DFT results

DFT (PBEsol) predicts that BaMgBiF (100) (P4/nmm) (film thickness 13.9 Å) has a valence band maximum below the vacuum level of 3.28 eV.
PBEsol+SOC predicts that Mn₂Pd₃Au₆ (001) (C2/m) (film thickness 9.8 Å) has a net magnetization of 0.84 μB/atom.
HSE06 hybrid DFT predicts that the (010) surface of GdSi (Pnma) (7.7 Å film) (remark: doubtful: it includes the strain energy of another functional's geometry) has a γ_surf of 1.08 J m⁻².
r2SCAN+SOC predicts that Rh₂In₂Sn (10-10) (P-3m1) (film thickness 7.7 Å) has a DOS within ~0.2 eV of EF of 0.512 states/eV per atom.
rVV10 gives CdSn2I6 (C2/m) a lowest ω_opt(Γ) (< 0 if imaginary) of 18.82 cm-1.
EAM (force field) predicts that CoNi₄Ag₃ (Cmmm) has a Voigt–Reuss–Hill shear modulus of 34.73 GPa, a Young's modulus (Voigt–Reuss–Hill average) of 95.60 GPa, a frequency of the highest optical mode at Γ in the computed cell of 238.4 cm-1, a νH of 0.376, a polycrystalline longitudinal sound velocity of 4.333 km/s and a transverse elastic wave velocity in the polycrystal of 1.929 km/s.
DFT (PBEsol) predicts that the (010) surface of Sc5S6 (C2/m) (5.4 Å film) has a work function of 3.56 eV.
vdW-DF predicts that Hf₃Ti₃TeS₅Se₆ (P3) (dopants far apart) has a calculated energy gap between occupied and unoccupied states of 0.000 eV.
SCAN+rVV10 predicts that a neutral vacant arsenic site (VAs) (site 2 of 3) in ordered In₀.₂₅Al₀.₇₅P₀.₂₅As₀.₇₅ (P3m1) (32-atom simulation cell, with respect to the elemental phases) (remark: doubtful: it includes the strain energy of another functional's geometry) has a defect formation energy of 4.32 eV.
HSE06 hybrid DFT gives RbMnO₄ (001) (Pnma) (film thickness 3.8 Å) an average nearest-neighbor distance ⟨dNN⟩ of 1.809 angstrom, a vertical distance between the film's topmost and bottommost nuclei of 2.652 angstrom and a shortest interatomic distance d_min of 1.574 angstrom.
HSE06 hybrid DFT predicts that a neutral K vacancy in K3NbSeTe3 (R3m) (32-atom cell) has a calculated width of the largest electronic gap close to EF of 1.700 eV and a calculated energy gap between occupied and unoccupied states of 0.000 eV.
SevenNet-l3i5 (machine-learned potential) gives HfInSe₂ (R3m) a lowest ω_opt(Γ) (< 0 if imaginary) of -30.26 cm-1.
PET-OMat-S (machine-learned potential) predicts that LaCr₂P₂ (I4/mmm) has a formation energy per atom of -0.83 eV per atom.
HSE06 hybrid DFT predicts that K2TeBr4I2 (C2/m) has a formation energy per atom of -1.05 eV per atom.
MS0 predicts that LaIr₂GeP (100) (P4/nmm) (film thickness 4.1 Å) (remark: doubtful: it includes the strain energy of another functional's geometry) has a γ_surf of 1.29 J m⁻².
PET-OMat-S (machine-learned potential) gives Ti5MoSi4 (P4/m) a Voigt–Reuss–Hill shear modulus of 107.9 GPa, a Young's modulus (Voigt–Reuss–Hill average) of 262.9 GPa, a C11 of 316.4 GPa, a C12 of 92.06 GPa, a C13 of 92.32 GPa and a C33 of 228.3 GPa.
r2SCAN meta-GGA predicts that TiAlBrCl₅ (P1) has an average nearest-neighbor distance around Cl (CN = 2) of 2.394 angstrom.
r2SCAN meta-GGA gives MoAs (11-20) (P-6m2) (film thickness 10.0 Å) an average nearest-neighbor distance ⟨dNN⟩ of 2.529 angstrom, a vertical distance between the film's topmost and bottommost nuclei of 8.974 angstrom and a shortest interatomic distance d_min of 2.484 angstrom.
HSE06 hybrid DFT gives KNa₂P (010) (Pmmn) (film thickness 9.6 Å) a calculated band-gap energy of 0.93 eV.
r2SCAN meta-GGA gives neutral calcium on the magnesium site (CaMg) in Rb₂CaMgBi₂ (P-4m2) (24-atom simulation cell) an average outward breathing displacement of the defect's nearest neighbours of 0.084 angstrom and a maximum displacement of a host atom from its unrelaxed position of 0.095 angstrom.
HSE06 hybrid DFT predicts that cadmium at the copper position (CdCu) in BaCuBi (P-6m2) (on 1 of 8 sublattice sites) has a DOS within ~0.4 eV of EF of 0.300 states/eV per atom.
r2SCAN meta-GGA gives Mg2CdHgTe4 (P3m1) a formation energy per atom of -0.71 eV per atom.
HSE06 hybrid DFT predicts that ScAu₂Zn₂Ga (P-3m1) (remark: doubtful: it includes the strain energy of another functional's geometry) has a formation energy per atom of -0.44 eV per atom.
DFT (PBEsol) predicts that ordered MgSb₀.₅As₁.₅ (Cmc2₁) has a conduction-band effective mass of 0.36 m_e.
SevenNet-l3i5 (machine-learned potential) gives germanium at the antimony position (GeSb) (site 2 of 2) in ordered In₀.₅Ga₀.₅As₀.₆₂₅Sb₀.₃₇₅ (Amm2) (on 1 of 6 sublattice sites) a ΔE_sub of 0.15 eV.
r2SCAN meta-GGA gives Ag substituting for Ni (site 1 of 5) in VNi14Ga (P4/mmm) (1 in 28) (remark: doubtful) a DOS within ~0.4 eV of EF of 0.957 states/eV per atom, a spin polarization P close to the Fermi level of -61.15 %, a total magnetization of the cell of 11.62 μB and a maximum atom-resolved spin moment of 0.944 μB.
DFT-LDA gives YCuP (11-20) (P-6m2) (film thickness 9.7 Å) (remark: doubtful: it includes the strain energy of another functional's geometry) a γ_surf of 1.79 J m⁻².
HSE06 hybrid DFT gives Ga₂SiO₅ (Cmcm) a calculated band-gap energy of 5.13 eV.
r2SCAN+rVV10 gives vanadium at the titanium position in macedonite (PbTiO₃) (on 1 of 8 sublattice sites) a total magnetization of the cell of 1 μB and a maximum atom-resolved spin moment of 0.745 μB.
MACE-MPA-0 (machine-learned potential) predicts that TaO₂ (P2₁/c) has a mean atomic volume of 11.9 Å³ per atom. As measured, TaO2 (I41/a) has a volume of 11.31 Å³/atom (diffraction).
HSE06 hybrid DFT gives CoNi₃ (10-10) (R-3m) (film thickness 5.6 Å) a calculated band-gap energy of 0.00 eV.
r2SCAN meta-GGA predicts that a neutral vacant rhodium site (VRh) in MgRh₂Si (Fm-3m) (32-atom simulation cell, with respect to the elemental phases) has a defect formation energy of 1.33 eV.